DFT results

Q: What does r²SCAN give for CoNi2Cu4 in R-3m?
A: The volume is 11.1 A^3/atom.

Task: estimate the r2SCAN+rVV10 result for Mg6GeTe8 in P-42m.
Answer: volume 33.7 A^3/atom

Q: What does r²SCAN give for ThCoH2 in P6_3/mmc?
A: The volume is 13.0 A^3/atom.

Q: What does r²SCAN give for RuRh in Pmma?
A: The volume is 13.6 A^3/atom.

Task: estimate the r2SCAN+rVV10 result for CuInSe2 (copper indium diselenide) in Pmc2_1.
Answer: volume 24.2 A^3/atom
Experimentally, CuInSe2 (I-42d) has a volume of 24.26 Å³/atom (diffraction).

Task: estimate the r2SCAN+rVV10 result for SrCd2As2 in P-3m1.
Answer: volume 25.4 A^3/atom

Q: What does r2SCAN+rVV10 give for CsSi in I-42m?
A: The volume is 41.2 A^3/atom.
Experiment gives CsSi (P-43n) a volume of 38.53 Å³/atom (293 K, diffraction).

Task: estimate the r2SCAN+rVV10 result for K2TaSe2 in P6_3/mmc.
Answer: volume 27.6 A^3/atom

Task: estimate the r²SCAN result for TaWSi4 in P6422.
Answer: volume 13.8 A^3/atom

Task: estimate the HSE06 result for Sn2GeO4 in P2_1/c.
Answer: volume 15.2 A^3/atom

Task: estimate the r²SCAN result for Pd7Al12 in Cm.
Answer: volume 16.4 A^3/atom

Q: What does r²SCAN give for Hf2Se (dihafnium selenide) in P6_3/mmc?
A: The volume is 20.9 A^3/atom.

Q: What does r²SCAN give for Zr7Sn15TaTcO48 in P1?
A: The volume is 12.2 A^3/atom.

Q: What does r²SCAN give for ordered Cs0.25K0.25Li0.5MnAs in P4mm?
A: The volume is 22.9 A^3/atom.

Task: estimate the r²SCAN result for Si3C3H4 in C222_1.
Answer: volume 10.2 A^3/atom

Q: What does r2SCAN+rVV10 give for ScWO3(OH)3 in P6_3?
A: The volume is 11.6 A^3/atom.

Q: What does r2SCAN+rVV10 give for CuPS3 in P4_2/mnm?
A: The volume is 25.8 A^3/atom.

Task: estimate the r²SCAN result for Ni11O10 in P-3m1.
Answer: volume 9.2 A^3/atom

Task: estimate the r²SCAN result for Zr12O23 in P1.
Answer: volume 12.1 A^3/atom

Q: What does r²SCAN give for TiVN in P4/nmm?
A: The volume is 11.0 A^3/atom.

Q: What does r2SCAN+U+rVV10 give for Cu(HCO3)(NO3) in Pmn21?
A: The volume is 11.3 A^3/atom.

Q: What does r²SCAN give for Ac4AsSe3 in Pm-3m?
A: The volume is 31.9 A^3/atom.

Q: What does r²SCAN give for Zr2N2Te in P-3m1?
A: The volume is 16.8 A^3/atom.

Q: What does HSE06 give for Ag3TaS4 in P-43m?
A: The volume is 29.1 A^3/atom.

Q: What does r²SCAN give for ZnSiAs2 (zinc silicon arsenide) in P-4m2?
A: The volume is 21.4 A^3/atom.

Task: estimate the r2SCAN+rVV10 result for LuAcS3 in Pnma.
Answer: volume 23.6 A^3/atom

Q: What does r2SCAN+rVV10 give for Hg4Cd30Te in P1?
A: The volume is 22.5 A^3/atom.

Task: estimate the r²SCAN result for CeTb3Se6 in R3.
Answer: volume 29.9 A^3/atom

Task: estimate the r²SCAN result for BaSc4Te6 in P2/m.
Answer: volume 32.0 A^3/atom

Q: What does r²SCAN give for NaCaSb in F-43m?
A: The volume is 33.2 A^3/atom.

Q: What does revTPSS give for Ca2NF (calcium nitride fluoride) in Pnma?
A: The volume is 15.4 A^3/atom.

Task: estimate the r²SCAN result for FeNiPt in Cmmm.
Answer: volume 12.8 A^3/atom